Computed values

tetragonal MnCuZnAl [P4mm, tetragonal], under 8 GPa pressure
functional: DFT-PBEsol
theoretical E_gap: 0.00 eV

hexagonal CaCdIn₁₀ [P6/mmm, hexagonal]
functional: DFT-r2SCAN
theoretical E_gap: 0.00 eV

tetragonal Mg₂ZnO₃ [I4/mmm, tetragonal], uniaxial [100] strain of +1.6%, laterally clamped
functional: rigid-ion Morse (force field)
frequency of the lowest Γ-point optical mode (negative values denote imaginary frequencies): 160.5 1/cm

NaO [Pm-3m]
functional: DFT-r2SCAN
mass per unit volume: 2.964 g/cm^3
mean nearest-neighbour distance: 2.421 Å
cell length a: 2.795 Å
shortest Na–X distance (X any atom): 2.421 Å
lab value: NaO (P-62m): density = 2.55 g/cm³ (293 K)

trigonal ScInAl₂N₄ [P3m1, trigonal], under 1.5 GPa pressure
functional: DFT-PBEsol
cell length a: 3.298 Å
unit cell dimension c: 10.60 Å
mass per unit volume: 4.486 g/cm^3
mean nearest-neighbour distance: 1.959 Å
shortest center-to-vertex distance in the In coordination polyhedron: 2.088 Å
maximum distance from In to its first-shell neighbors: 2.195 Å

MoTa3O8 [Cm], at 6 GPa
functional: rev-vdW-DF2
mean density of states in a window of roughly ±0.4 eV centred on E_F: 0.223 states/eV per atom

rhombohedral Zn₂InAl₃O₈ [R-3m, rhombohedral], [1-100], [0001] shear strain component = +3.6%
functional: PBE+D3(BJ)
theoretical E_gap: 2.76 eV

WSSe [P-3m1]
functional: optB88-vdW
theoretical E_gap: 0.76 eV
lab value: WSSe (P3m1): optical gap = 1.89 eV (film, 1 layer, 4 K, reflectance contrast and photoluminescence)

rhombohedral InAlO₃ [R32, rhombohedral], (11-20) in-plane biaxial strain of -0.8%
functional: DFT-PBEsol
remark: doubtful
reciprocal of the direction-averaged inverse hole effective mass: 1.259 m₀

monoclinic MnNbSn₂ [P2₁, monoclinic]
functional: DFT-PBE
mean density of states in a window of roughly ±0.2 eV centred on E_F: 0.689 states/eV per atom
near-E_F spin polarization: -3.14 %
highest spin magnetic moment among all atomic sites: 3.022 μB

defect chalcopyrite ZnGa₂S₄, -1% [100] uniaxial strain
functional: DFT-PBEsol
reciprocal of the direction-averaged inverse hole effective mass: 0.505 m₀
E_strain: 0.358 meV per atom
uniaxial tensile stress (negative in compression): -0.476 GPa

orthorhombic AlB₃N₃Sb [Pmm2, orthorhombic]
functional: DFT (LDA)
remark: doubtful: it includes the strain energy of another functional's geometry
heat of formation: -0.15 eV atom⁻¹